We ran CHGNet 0.3.0+D3(BJ) (machine-learned potential) on BiTeBr [Pnma] and found that its atomic volume is 32 Å^3/atom. We ran PET-MAD-S 1.6 (machine-learned potential) on Li2CuBr3 [P-3m1, trigonal] (remark: without LO-TO splitting) and found that its highest-frequency Γ mode without LO–TO splitting is 350 1/cm. When orthorhombic magnesium germanium nitride (biaxial ε∥ = -2.25%, (001) plane) is calculated with PBEsol+D3, the electron effective mass is 0.25 m_0. When SnSi5C6 [C2] (+2.4% biaxial strain in the (100) plane) is calculated with GFN1-xTB (tight binding) (remark: doubtful), the electron effective mass is 0.45 m_0. We ran SevenNet-0 (machine-learned potential) on PbZn2SeTe2 [Cm, monoclinic] and found that its E_form is -0.5 eV atom⁻¹. Measurements on unstrained AlCl3 (C2/m) find a volume of 22.09 Å³/atom (diffraction). When aluminum chloride [C2/m, monoclinic] (biaxial ε∥ = +1.2%, (001) plane) is calculated with PBE+D3(BJ), the atomic volume is 23 Å^3/atom. When W4S3Se5 [Cm, monoclinic] (-3% strain applied along the [010] axis) is calculated with PBE+D3(BJ), the length of lattice vector a is 25.83 angstrom, the unit-cell parameter b is 3.133 angstrom, the unit-cell edge length c is 5.617 angstrom, the calculated density is 9.164 g/cm^3, the average distance from each atom to its closest neighbor is 2.450 angstrom and the shortest Se nearest-neighbour distance is 2.512 angstrom. Experiment gives unstrained NbCrSi (Fe2P type, P-62m) a = 6.597, c = 3.354 Å and a density of 6.6 g/cm³ (direct density measurement). We ran PBE on NbCrSi [P-62m, hexagonal] (+0.8% strain applied along the [11-20] axis) and found that its length of lattice vector a is 6.647 angstrom, its unit-cell edge length c is 3.304 angstrom, its calculated density is 6.786 g/cm^3, its average distance from each atom to its closest neighbor is 2.482 angstrom, its shortest Cr nearest-neighbour distance is 2.365 angstrom and its largest Cr–ligand distance in the first coordination shell is 2.943 angstrom. We ran PBE on Hf4NiSi [P4/mcc, tetragonal] and found that its E_form is -0.5 eV atom⁻¹. We ran r2SCAN+rVV10 on manganese(II) chloride [C2/m, monoclinic] and found that its atomic volume is 23 Å^3/atom. We ran PBEsol on Pt6GeSi2 [P-6, hexagonal] (-2% strain applied along the [0001] axis) and found that its atomic volume is 15 Å^3/atom. When CsNaF2 [R-3m] (+1.5% biaxial strain in the (0001) plane) is calculated with PBE, the minimum optical phonon frequency ω_min at the Γ point (imaginary modes negative) is 62.05 1/cm, the direction-averaged optical dielectric constant is 2.216, the n_avg (long-wavelength limit, mean over directions) is 1.489 and the signed birefringence (nε − nω) is -0.024. We ran PBE on Hg4Te3S [Cmmm, orthorhombic] and found that its density of states N(E) averaged over approximately EF ± 0.4 eV is 0.514 states/eV per atom. When Be12Pt [I4/mmm, tetragonal] is calculated with LDA, the theoretical Eg is 0.0 eV. When GdMoC3 [Pmmn] is calculated with PBE+U, the E_form is 0.2 eV atom⁻¹. We ran PBE on RuPt3GeSi3 [Pm, monoclinic] and found that its calculated density is 11.44 g/cm^3, its average distance from each atom to its closest neighbor is 2.439 angstrom, its length of lattice vector a is 5.538 angstrom, its unit-cell parameter b is 3.591 angstrom, its unit-cell edge length c is 6.155 angstrom and its lattice parameter β (conventional cell) is 90.43 deg. When BaSc2ZrO6 [P4/mmm, tetragonal] (in the BaAl2ZrO6 lattice) is calculated with r²SCAN, the theoretical Eg is 1.6 eV. When LuCo2GeSi [I4mm, tetragonal] is calculated with PBE, the bulk modulus K is 142 GPa. When Al2BN3 [P6_3mc, hexagonal] (at 4 GPa) is calculated with PBEsol, the atomic volume is 9 Å^3/atom. We ran LDA on Hf2ZrTi2N5 [R3m, rhombohedral] (biaxial ε∥ = -1.5%, (0001) plane) and found that its atomic volume is 10 Å^3/atom. We ran rSCAN on K6RhCrF12 [R-3m, rhombohedral] (remark: doubtful: it includes the strain energy of another functional's geometry) and found that its E_form is -2.8 eV atom⁻¹. We ran PET-OMat-S (machine-learned potential) on SnPb2Si3Ge6 [P31m, trigonal] (biaxial ε∥ = -2.4%, (0001) plane) (remark: without LO-TO splitting) and found that its highest-frequency Γ mode without LO–TO splitting is 352 1/cm. When Ta [Im-3m] is calculated with r²SCAN, the density of states N(E) averaged over approximately EF ± 0.2 eV is 1.275 states/eV per atom and the average electron speed at the Fermi level is 6.073 10⁵ m/s. Experimentally, unstrained TbAs (Fm-3m) has a volume of 24.69 Å³/atom (diffraction). We ran PBEsol on B1 terbium arsenide (biaxial ε∥ = -1.5%, (001) plane) and found that its atomic volume is 23 Å^3/atom. We ran PBEsol on Sc2InAlN4 [R-3m] (+2.4% biaxial strain in the (0001) plane) and found that its length of lattice vector a is 3.220 angstrom, its unit-cell edge length c is 30.01 angstrom, its calculated density is 5.319 g/cm^3, its average distance from each atom to its closest neighbor is 2.219 angstrom, its shortest N nearest-neighbour distance is 2.169 angstrom and its largest N–ligand distance in the first coordination shell is 2.310 angstrom. We ran PBE on HfZrS3O [Immm, orthorhombic] (Imm2 ordered phase, 57% dissimilar pairs) and found that its atomic volume is 21 Å^3/atom. When Ni3Au3Sn2 [R-3m] (+1.5% biaxial strain in the (11-20) plane) is calculated with PET-OMat-S (machine-learned potential), the atomic volume is 17 Å^3/atom. When MgCdSnGeO6 [R3] (+2% uniaxial strain along [1-100], other dimensions held) is calculated with PBEsol, the electron effective mass is 0.22 m_0. When NaNbO3 (Pbcm) is measured, the smallest direct gap is 4.45 eV (295 K, spectroscopic ellipsometry). We ran GW (G0W0 from PBEsol) on sodium niobate [R3m, rhombohedral] and found that its theoretical smallest direct gap is 4.938 eV. When GaScN2 [P-4m2, tetragonal] (in the GaAlN2 lattice) is calculated with PBE, the theoretical smallest direct gap is 3.420 eV. We ran PBEsol on B2 PdAl [Pm-3m, cubic] (biaxial ε∥ = +0.5%, (110) plane) and found that its minimum optical phonon frequency ω_min at the Γ point (imaginary modes negative) is 230.4 1/cm. We ran PET-OMAD-S+D3(BJ) (machine-learned potential) on Ga4Se3S [P3m1, trigonal] (biaxial ε∥ = -1.5%, (0001) plane) and found that its atomic volume is 22 Å^3/atom.